{"formula": "Sb₁₀Te₃", "sg": "#166", "case": "-3% biaxial strain in the (0001) plane", "xc": "PET-OMat-S (machine-learned potential)", "strain energy Es [meV per atom]": 10.65, "average in-plane stress (tensile positive) [GPa]": -1.709}
{"formula": "ZrSi₅N₈", "sg": "#6", "xc": "PET-OMAD-S (machine-learned potential)", "atomic volume [Å³ per atom]": 11}
{"formula": "Pt2SSe3", "sg": "P3m1", "xc": "optB88-vdW", "remark": "doubtful: it includes the strain energy of another functional's geometry", "enthalpy of formation [eV atom⁻¹]": -0.4}
{"formula": "TiSO₅", "sg": "#62", "case": "+2% uniaxial strain along [010]", "xc": "rSCAN", "atomic volume [Å³ per atom]": 14, "experimental value": "unstrained TiSO5 (Pnma): volume 12.95 Å³/atom (298 K, diffraction)"}
{"formula": "YbMn₂Sb₂", "sg": "#164", "case": "-3% biaxial strain in the (0001) plane, other dimensions held", "xc": "r2SCAN+rVV10", "remark": "4f moments left out", "net spin moment [Bohr magnetons per atom]": 0.0}
{"formula": "Cs₂Cu₂TiSe₄", "sg": "#132", "case": "at 2 GPa", "xc": "r²SCAN", "remark": "doubtful", "hole eff. mass (directional harmonic avg.) [m_0]": 1.710}
{"formula": "In₂NAs", "sg": "#156", "case": "-0.5% biaxial strain in the (0001) plane", "xc": "r²SCAN", "electronic density of states near the Fermi level (within about 0.2 eV) [states/eV per atom]": 0.172}
{"formula": "Sn₂Ge₃SSe₄", "sg": "#8", "case": "-0.5% biaxial strain in the (001) plane", "xc": "r²SCAN", "cell length a [Å]": 12.64, "b-axis length [Å]": 5.783, "lattice parameter c [Å]": 9.027, "theoretical density [g/cc]": 5.376, "average nearest-neighbor distance ⟨dNN⟩ [Å]": 2.584, "shortest Ge–X distance (X in the first shell) [Å]": 2.431}
{"formula": "Zr₂SnGeO₈", "sg": "#121", "xc": "rigid-ion Morse (force field)", "atomic volume [Å³ per atom]": 11}
{"formula": "Yb₂SO", "sg": "#123", "xc": "PBE", "remark": "4f levels left out", "hole eff. mass (directional harmonic avg.) [m_0]": 0.581}
{"formula": "InScO₃", "sg": "#155", "xc": "PET-OMat-S (machine-learned potential)", "atomic volume [Å³ per atom]": 13}
{"formula": "B32 LiIn", "xc": "RPBE", "enthalpy of formation [eV atom⁻¹]": -0.3}